| Compound | Symmetry | System | Functional | V/N [Å³ per atom] | measured |
|---|---|---|---|---|---|
| monoclinic CaO5Si2 | - | - | GGA-PBEsol | 10.1 | volume = 10.00 Å³/atom (diffraction) |
| ScNbRuIn | P4mm | +0.8% uniaxial strain along [100] | PET-OMat-S (machine-learned potential) | 19.1 | - |
| CuPt | Pm-3m, no. 221 | - | MEAM (force field) | 12.9 | - |
| HfIr2Sc | Fm-3m, no. 225 | - | GGA-PBEsol | 16.7 | - |
| GaInNb6 | Pm-3, no. 200 | - | r²SCAN | 17.9 | - |
| Al4GaN5 | I-4, no. 82 | - | GGA-PBEsol | 10.7 | - |
| C12H4Cl4S4 | P2_1/c, no. 14 | at p = 3 GPa | r²SCAN+D3(BJ) | 12.7 | C12H4Cl4S4 (P21/c) at ambient pressure: volume = 14.94 Å³/atom (123 K, diffraction) |
| CoHfSi | Pnma, no. 62 | - | r²SCAN | 14.2 | - |